{"formula": "triclinic C₁₇H₂₂O₅S", "sg": "P1", "case": "at 1.5 GPa", "xc": "RS-DDH", "calculated band gap [eV]": 5.91}
{"formula": "orthorhombic Mg₄Sn₃S₇", "sg": "Imm2", "case": "at 2 GPa", "xc": "r2SCAN+D3(BJ)-ATM", "calculated band gap [eV]": 0.27}
{"formula": "monoclinic MgCdZn₂Se₂S₂", "sg": "Cm", "xc": "PET-OMat-S+D3(BJ) (machine-learned potential)", "formation energy per atom [eV per atom]": -0.85}
{"formula": "MnFePtNi9", "sg": "P4mm", "xc": "SevenNet-l3i5 (machine-learned potential)", "Hill-averaged shear modulus GH [GPa]": 77.63, "aggregate Young's modulus Y (VRH) [GPa]": 206.1, "c11 [GPa]": 262.1, "c12 [GPa]": 171.8, "c13 [GPa]": 165.6, "c33 [GPa]": 263.9}
{"formula": "trigonal CsHgSbCl₆", "sg": "P312", "xc": "GGA-PBEsol", "mean clamped-ion dielectric constant": 3.283, "n_avg (long-wavelength limit, mean over directions)": 1.812, "double refraction (ne − no)": -0.216, "lowest q = 0 optical phonon frequency ν_opt (minus sign if imaginary) [cm-1]": 17.25}
{"formula": "hexagonal W₃Co₂Al₃", "sg": "P-62m", "case": "(11-20) in-plane biaxial strain of +2.4%", "xc": "GGA-PBEsol", "average volume per atom [Å^3/atom]": 14.4}
{"formula": "NaScRuH6", "sg": "F-43m", "xc": "SevenNet-0 (machine-learned potential)", "aggregate compressional wave velocity VP [km/s]": 5.478, "polycrystalline transverse sound velocity [km/s]": 2.820, "Debye temperature (elastic) [K]": 453.8}
{"formula": "orthorhombic AlGa₂N₃", "sg": "Cmc2₁", "case": "uniaxial strain ∥ [001]: -3%", "xc": "PET-OMAD-S (machine-learned potential)", "average volume per atom [Å^3/atom]": 10.9}
{"formula": "hexagonal TaN", "sg": "P6₃mc", "experiment": "TaN (P6/mmm): volume 11.31 Å³/atom (diffraction)", "xc": "r²SCAN", "average volume per atom [Å^3/atom]": 13.0}
{"formula": "orthorhombic MgCd₃Se₃Te", "sg": "Pmm2", "xc": "GGA-PBEsol", "average volume per atom [Å^3/atom]": 23.2}
{"formula": "MgO", "experiment": "bulk modulus 160.3 GPa (isothermal)", "xc": "rev-vdW-DF2", "bulk modulus K [GPa]": 159}
{"formula": "cubic ScRhCoGe", "sg": "F-43m", "case": "at 15 GPa", "xc": "PBEsol+DMFT", "largest lasting magnetic moment of any d shell in the paramagnetic regime [μB]": 0.577, "largest instantaneous d-electron local moment [μB]": 1.451, "quasiparticle mass enhancement factor m*/mb": 1.817}
{"formula": "monoclinic WSSe", "sg": "Pm", "case": "uniaxial strain ∥ [001]: +1.5%", "xc": "r2SCAN+D3(BJ)", "maximum first-shell bond length around sulfur [angstrom]": 2.419}
{"formula": "orthorhombic CrTe₅", "sg": "Cmmm", "xc": "SevenNet-0 (machine-learned potential)", "remark": "without LO-TO splitting", "highest optical phonon frequency at Γ [cm-1]": 194}
{"formula": "cubic Sr₂NF", "sg": "Fd-3m", "xc": "SevenNet-l3i5+D3(BJ) (machine-learned potential)", "lowest q = 0 optical phonon frequency ν_opt (minus sign if imaginary) [cm-1]": 90.19}
{"formula": "cubic Cs₂ScAgH₆", "sg": "Fm-3m", "xc": "PET-MAD-S 1.6 (machine-learned potential)", "c11 [GPa]": 2.11, "c12 [GPa]": 43.87, "c44 [GPa]": 26.89}